First-principles data

compound; symmetry; case; observed; method; remark; result
Al5P2As3; R3m; -; -; LDA; -; hole eff. mass (directional harmonic avg.) 0.273 m_e
Hf2ZrGeO8; R3m; -; -; PBE; -; electron effective mass 2.08 m_e
Ge3Si5; Pmm2; under biaxial strain of +1% in the (001) plane; -; PBEsol; -; "strain energy E_s 1.964 meV/atom; average in-plane normal stress (+ tensile, − compressive) 1.492 GPa"
HgS; P3221; at the lattice parameters of HgSe; -; LDA; doubtful: it relaxed to a cell whose proportions differ from the given one's by over 8%; softest optical mode frequency at q = 0 (negative if unstable) 23.53 cm^-1
AgInSe2; R-3m; uniaxially strained by +2.4% along [1-100]; unstrained AgInSe2 (I-42d): volume = 27.00 Å³/atom (diffraction); PBEsol; -; V/N 21.8 Å3/atom
VNBr; P-3m1; -; -; PBE+D3(BJ); -; total magnetic moment per atom 0.12 μB/atom
Ag2O3; Fdd2; uniaxially strained by -1% along [001]; -; PBEsol; -; electron effective mass 0.91 m_e
PtNi3Si4; R3; +1.6% uniaxial strain along [0001]; -; PET-MAD-S 1.6 (machine-learned potential); -; V/N 12.1 Å3/atom